Computed values

Ba2VO4 (I4/mmm) (+1% biaxial strain in the (100) plane) was studied in PBEsol (remark: without LO-TO splitting), where its ω_max(Γ) equals 492 cm^-1.
Within HSE06, MoPt4 (I4/m) (remark: without LO-TO splitting) is found to have an ω_max(Γ) of 177 cm^-1.
B3 BeSe was studied in r2SCAN (remark: without LO-TO splitting), where its ω_max(Γ) equals 496 cm^-1. Experimentally, BeSe (F-43m) has a highest zone-centre phonon of 501 cm⁻¹ (film, Raman scattering).
Within r2SCAN, MgCd2ZnTe4 (R3m) (remark: without LO-TO splitting) is found to have an ω_max(Γ) of 268 cm^-1.
Within PBEsol, Sn7Se2Te5 (C2/m) (+3% shear strain between [100] and [010]) (remark: without LO-TO splitting) is found to have an ω_max(Γ) of 133 cm^-1.
Sc3HfTi2P6 (C2/m) was studied in PBEsol (remark: without LO-TO splitting), where its ω_max(Γ) equals 378 cm^-1.
CdHfO3 (Cmcm) (on the lattice of CaHfO3) was studied in MACE-MPA-0 (machine-learned potential) (remark: without LO-TO splitting), where its ω_max(Γ) equals 683 cm^-1.
SrAgSCl (P4/nmm) was studied in r2SCAN+D3(BJ)-ATM (remark: without LO-TO splitting), where its ω_max(Γ) equals 278 cm^-1.
Within LDA, PtCu3 (Cmmm) (remark: without LO-TO splitting) is found to have an ω_max(Γ) of 274 cm^-1.
Within HSE06, ZrTiTa4Mo6 (C2/m) (at 7.5 GPa) (remark: without LO-TO splitting) is found to have an ω_max(Γ) of 265 cm^-1.
Within r2SCAN, AsTe3 (P4/mmm) (remark: without LO-TO splitting) is found to have an ω_max(Γ) of 167 cm^-1.
YSeI (Pmmn) was studied in HSE06+D3 (remark: without LO-TO splitting), where its ω_max(Γ) equals 202 cm^-1.
Within SOGGA, Sc2InAlN4 (Pm) (remark: without LO-TO splitting) is found to have an ω_max(Γ) of 670 cm^-1.
Zn5S2SeTe2 (I-4m2) was studied in PET-OMat-S+D3(BJ) (machine-learned potential) (remark: without LO-TO splitting), where its ω_max(Γ) equals 301 cm^-1.
Within HSE06, LiHSe (Cc) (+0.8% uniaxial strain along [001]) (remark: without LO-TO splitting) is found to have an ω_max(Γ) of 2388 cm^-1.
AlP (P42/mnm) (-3% biaxial strain in the (100) plane) was studied in r2SCAN+D3(BJ)-ATM (remark: without LO-TO splitting), where its ω_max(Γ) equals 486 cm^-1.